MoCoAl10 (R-3); PET-OMat-S (machine-learned potential); bulk modulus B0 115 GPa
Sr2TiNbO6 (P4/mmm), +2.4% biaxial strain in the (100) plane, other dimensions held; LAK; mean density of states in a window of roughly ±0.2 eV centred on EF 0.243 states/eV per atom
triclinic NiCu2I6O18 (P-1); PBE+U; largest single-site spin moment (m_max) 1.790 Bohr magnetons
2H-WSe2, under biaxial strain of +2.4% in the (0001) plane; PBE+D3(BJ); theoretical smallest valence-to-conduction band gap at the same k-point 1.284 eV [expt.: unstrained WSe2 (P63/mmc): smallest direct gap 1.62 eV (spectroscopic ellipsometry)]
CuCl2 (P4/mmm); DFT (LDA) (remark: doubtful: it includes the strain energy of another functional's geometry); relative energy E_rel (reference: R-3m structure) 180.1 meV/atom
C, 2D form; DFT-PBEsol (remark: without LO-TO splitting); highest phonon wavenumber at q = 0 (without LO–TO splitting) 1588 cm^-1
tetragonal PtZrSi (P4/nmm); DFT-PBEsol; average volume per atom 19.2 Å3/atom [expt.: PtZrSi (Pnma): volume 16.17 Å³/atom (295 K, diffraction)]
Mo3Si5C8 (P3m1), +2% biaxial strain in the (10-10) plane; DFT-r2SCAN; average volume per atom 11.6 Å3/atom
monoclinic Al2GaInN4 (Pm), [100] axis strained uniaxially by +1.5%; GW (G0W0 from PBEsol); theoretical band-gap energy 2.73 eV
tetragonal Y2O3 (P-42_1c), under biaxial strain of +1.6% in the (110) plane; DFT-PBEsol; me* 0.51 m_e
rhombohedral ordered W0.5Mo0.5S2 (R3m), [1-100] axis strained uniaxially by -1.5%; GFN1-xTB (tight binding) (remark: doubtful: it relaxed to a cell whose proportions differ from the given one's by over 8%); harmonic mean of the directional hole effective masses 0.687 m_e; ΔE vs. the undeformed cell 2.147 meV/atom; uniaxial stress σ (positive in tension) -2.673 GPa
SbGa2P2As (Imm2), -3% biaxial strain in the (100) plane; PET-OMAD-S (machine-learned potential); ΔE vs. the undeformed cell 16.47 meV/atom; mean in-plane stress (negative in compression) -4.008 GPa
rhombohedral Pt2LaSi (R-3m), [11-20] axis strained uniaxially by +2%; PET-MAD-S 1.6 (machine-learned potential); average volume per atom 20.2 Å3/atom
B4N3P (Cm), -1.5% biaxial strain in the (001) plane; PET-OMat-S (machine-learned potential); ΔE vs. the undeformed cell 6.219 meV/atom; mean in-plane stress (negative in compression) -9.254 GPa
olivine-type Al2MgS4; DFT-PBEsol; lattice parameter a 12.48 Å; unit cell dimension b 7.194 Å; c-axis length 5.909 Å; density 2.585 g cm⁻³; mean distance to the closest neighbouring atom 2.317 Å; smallest first-neighbour distance of sulfur 2.237 Å [expt.: a = 12.511, b = 7.22, c = 5.921 Å (diffraction, on the paper's own axes)]
Cs2CdPbH6 (Fm-3m); PET-MAD-S 1.6 (machine-learned potential); average volume per atom 17.4 Å3/atom
HCrO2 (I4/m); DFT-r2SCAN; E_f -1.84 eV atom⁻¹ [expt.: Cr2O3(H2O) (phase not stated): formation enthalpy -358 kcal/mol, or -1.94 eV/atom (298 K)]
TaSnS2Se2 (P3m1); PBE+D3(BJ); mean density of states in a window of roughly ±0.2 eV centred on EF 0.484 states/eV per atom
CaSnO2 (P4mm); SevenNet-l3i5+D3(BJ) (machine-learned potential) (remark: doubtful: the cell is unstable against strain in DFT); elastic stiffness coefficient c11 49.34 GPa; elastic stiffness coefficient c12 63.70 GPa; elastic stiffness coefficient c13 19.98 GPa; elastic stiffness coefficient c33 33.67 GPa; elastic stiffness coefficient c44 5.25 GPa
monoclinic ordered WS1.2Se0.8 (Cm); PET-OMat-S+D3(BJ) (machine-learned potential); GH 37.84 GPa; E_VRH 93.05 GPa; ν (Hill average) 0.230
orthorhombic ordered Zr0.25Ti0.75Si (Pmmm); DFT-PBE; mean density of states in a window of roughly ±0.2 eV centred on EF 0.552 states/eV per atom
tetragonal Co3Fe (P4/mmm); DFT-PBE; net magnetic moment μ 1.80 μ_B/atom
rhombohedral ZnPbS2 (R-3m); rev-vdW-DF2; E_f -0.56 eV atom⁻¹
In2Ga5N7 (I-4m2); DFT-PBEsol; average volume per atom 12.4 Å3/atom